First-principles data

GW (G₀W₀@PBE) predicts that CuAu-ordered GaP0.5As0.5 (+1% biaxial strain in the (100) plane) has a calculated energy gap of 1.33 eV. In experiments on unstrained GaP0.5As0.5 (alloy, F-43m), the band gap is 2.0 eV (300 K).
r2SCAN predicts that monoclinic CNTh (C2/m, No. 12) (+2% biaxial strain in the (100) plane) has a lowest zone-center optical phonon frequency (negative if imaginary) of 93.03 cm^-1, an average high-frequency dielectric constant of 6.497 and a zero-frequency electronic refractive index (directional average) of 2.549.
r²SCAN+rVV10 gives VSe2 (P-3m1) (remark: not the ground state; doubtful) a cell volume per atom of 20.6 Å³/atom.
PBE gives rhombohedral Cu4GeO12SiSn2 (R3, No. 146) a cell volume per atom of 10.4 Å³/atom.